Compound & Space group & Case & experimental value & Method & Remark & Result \\
\hline
In$_{2}$Zn$_{2}$MgO$_{6}$ & R3m & nitrogen at the oxygen position (next to 1 In and 3 Zn), N doping level: 16.7% & - & r²SCAN+rVV10 & doubtful: the moment doesn't fit the electron count, so bands are partly filled on this k-mesh & net magnetic moment of the simulation cell (spin only) 0.801 μB; maximum local spin moment 0.319 μB \\
Zr$_{2}$SiGe & Pmn2$_{1}$ & - & - & DFT-PBEsol & - & lattice constant a 3.823 Å; b-axis length 6.995 Å; lattice constant c 5.323 Å \\
Sn$_{4}$S$_{3}$Se$_{5}$ & Pm & two-dimensional crystal, number of layers: 1 & - & rev-vdW-DF2 & doubtful & electron effective mass m* 0.35 m₀ \\
CaMg7Si4 & P-43m & Al substituting for Mg (site 1 of 3), 1 in 14 & - & DFT-PBE & doubtful & ΔE$_{sub}$ 0.58 eV \\
Ni$_{2}$MnSi & - & slab model of the (110) surface, approx. thickness 8 Å, Fe instead of the outermost Mn & - & r²SCAN+rVV10 & - & WF 4.79 eV \\
CdMg$_{7}$La$_{2}$ & C222 & - & - & PET-MAD-S 1.6 (machine-learned potential) & doubtful: it relaxed to a cell whose proportions differ from the given one's by over 8% & volume 26.4 A^3/atom \\
Na$_{5}$Cl$_{3}$Br$_{2}$ & C2/m & (1 0 0)-oriented surface, 13.6 Å thick & - & DFT-PBEsol & - & E$_{vac}$ − E$_{VBM}$ 6.43 eV \\
WTiSi$_{4}$ & F222 & (1 1 0)-oriented surface, 4.1 Å thick & - & DFT-PBE & - & WF 4.21 eV \\
HgK$_{4}$PAs & Cm & - & - & DFT-PBEsol & - & volume 36.1 A^3/atom \\
NbTaP$_{2}$ & Pmm2 & - & - & SevenNet-0 (machine-learned potential) & - & bulk modulus B 193 GPa \\
tetragonal zirconium(IV) oxide & - & (1 0 0)-oriented surface, 5.4 Å thick & bulk ZrO2 (tetragonal, P42/nmc): band gap 5.8 eV & DFT-PBEsol & - & theoretical bandgap energy 2.64 eV \\
nickel monohydride & - & slab model of the (001) surface, approx. thickness 11 Å, Li instead of the outermost Ni & - & DFT-PBEsol & - & geometric thickness (center to center of the outermost atoms) 9.213 Å; distance from a substituted site to the nearest host atom in the film 1.843 Å \\
ZrSiO4 & I41/amd & (110) surface, 9.3 Å film & bulk ZrSiO4 (body-centred tetragonal, I41/amd): band gap 6.5 eV (approximate) & DFT-PBEsol & - & theoretical bandgap energy 4.31 eV \\
pyrite-type zinc diselenide & Pa-3 & (1 1 0)-oriented surface, 4.4 Å thick & - & PET-OMat-S (machine-learned potential) & - & E$_{surf}$ 0.18 J m⁻² \\
HfSeTe & P3m1 & sheet, 5 layers & - & optB88-vdW & - & average DOS within approximately ±0.2 eV of the Fermi level 0.166 states/eV per atom \\
zinc-blende GaAs & F-43m & Al substituting for Ga, 1 in 16 & - & DFT-PBE & doubtful: it includes the strain energy of another functional's geometry & ΔE$_{sub}$ -0.26 eV \\
Al$_{4}$PAs$_{2}$Sb & Cm & (0 1 0)-oriented surface, 4.1 Å thick & - & DFT-HSE06 & - & electron affinity χ 3.51 eV \\
strontium hafnium oxide & Pnma & scandium at the hafnium position, on 1 of 8 sublattice sites & - & DFT-r2SCAN & - & net magnetic moment of the simulation cell (spin only) 0.996 μB; maximum local spin moment 0.093 μB \\
chalcostibite copper antimony disulphide & - & (1 0 0)-oriented surface, 12.0 Å thick & bulk CuSbS2 (orthorhombic chalcostibite, Pnma): smallest direct gap 1.41 eV (powder, UV-VIS-NIR diffuse reflectance) & DFT-HSE06 & - & theoretical minimum direct energy gap 1.173 eV \\
AlIn$_{5}$As$_{6}$ & P1 & lead at the indium position (site 2 of 5), on 1 of 10 sublattice sites & - & DFT-r2SCAN & - & lattice constant a 4.290 Å; b-axis length 7.442 Å; lattice constant c 11.38 Å; mean dopant-site bond length (CN = 4) 2.761 Å; change in cell volume per atom 2.115 % \\
VNb$_{2}$WO$_{8}$ & Pmmm & - & - & DFT-PBE & doubtful: the cell and its end members may not have kept one structure & alloy formation enthalpy from the Pmmm parent compounds WV$_{3}$O$_{8}$ and WNb$_{3}$O$_{8}$ -0.149 meV atom⁻¹ \\
YNiSb & F-43m & - & - & HSEsol & - & theoretical bandgap energy 0.43 eV \\
LiBO2 & P21/c & neutral Li vacancy, 32-atom cell & - & DFT-PBEsol & - & average outward movement of the atoms coordinating the defect site 0.115 Å; max. displacement of host atoms 0.290 Å \\
Bi$_{4}$S$_{3}$Te$_{3}$ & C2/m & two-dimensional crystal, number of layers: 1 & - & DFT (LDA) & - & E$_{vac}$ − E$_{VBM}$ 5.96 eV \\
SnGeSb2Te5 & Cm & (010) surface, 12.2 Å film & - & DFT-PBEsol & - & E$_{surf}$ 0.23 J m⁻² \\
C14 Al$_{2}$Hf & P6$_{3}$/mmc & (10-10)-oriented surface, 13.5 Å thick & - & DFT-r2SCAN & - & E$_{surf}$ 1.85 J m⁻² \\
Au$_{4}$AsP$_{5}$ & Cm & - & - & SCAN & doubtful: it includes the strain energy of another functional's geometry & enthalpy of formation -0.20 eV/atom \\
Al$_{2}$NiCo & P2$_{1}$ & - & - & MACE-MPA-0 (machine-learned potential) & - & shear modulus (VRH average) 82.55 GPa; Young's modulus E in the Hill approximation 210.5 GPa; Poisson's ratio ν$_{H}$ in the Hill approximation 0.275; polycrystalline P-wave velocity 6.735 km/s; isotropic aggregate V$_{S}$ 3.751 km/s; Debye temperature (elastic) 541.1 K \\
CrTiO$_{4}$ & Pmn2$_{1}$ & (1 0 0)-oriented surface, 8.7 Å thick & - & WC & doubtful: the gap is so narrow that the bands may be crossed or inverted & theoretical bandgap energy 0.04 eV \\
Nb2WCrN2 & P4mm & (110) surface, 8.7 Å film & - & optB88-vdW & doubtful & WF 3.81 eV \\
Cu$_{3}$InO$_{2}$ & R-3m & - & - & DFT (LDA) & doubtful: it includes the strain energy of another functional's geometry & enthalpy of formation -0.51 eV/atom \\
NaKI$_{2}$ & R-3m & (11-20)-oriented surface, 9.4 Å thick & - & PET-OMat-S (machine-learned potential) & - & E$_{surf}$ 0.15 J m⁻² \\